Computed values

At the r²SCAN level, SrGe2 in P-3m1 shows a mean atomic volume of 25.4 Å^3/atom. Measurements on it find a volume of 25.11 Å³/atom (diffraction).